First-principles data

Crystal  Symmetry  experiment  Theory  Volume of the MLFF-optimized structure without DFT optimization [Å³/atom]  Formation energy from a machine-learning potential on its own relaxed structure without DFT relaxation [eV atom⁻¹]  Machine-learned force field energy above the hull of competing phases (MLFF-optimised geometry, not optimised by DFT) [meV per atom]
La2TiO5  P21/m  La2TiO5 (Pnma): volume 15.47 Å³/atom (diffraction)  a learned potential, on a structure that the potential relaxed and DFT didn't  15.24  -3.664  36
Cs₂CuF₅Li  C2/c, No. 15  -  a learned potential, on a structure that the potential relaxed and DFT didn't  18.55  -2.562  135
B₂NaO₆V  R3̄, No. 148  -  a learned potential, on a structure that the potential relaxed and DFT didn't  9.88  -2.410  155
NaBTeO5  C2/m  -  a learned potential, on a structure that the potential relaxed and DFT didn't  10.40  -1.743  94
LiRh2Pb  Fm-3m  -  a learned potential, on a structure that the potential relaxed and DFT didn't  15.06  -0.268  -59
AlNi₂  I4/mmm, No. 139  -  a learned potential, on a structure that the potential relaxed and DFT didn't  11.37  -0.452  78
Be7C2N2  P-4m2  -  a learned potential, on a structure that the potential relaxed and DFT didn't  6.76  -0.657  92
Fe₅LiN₂Ni₂  I4/mmm, No. 139  -  a learned potential, on a structure that the potential relaxed and DFT didn't  10.58  -0.087  50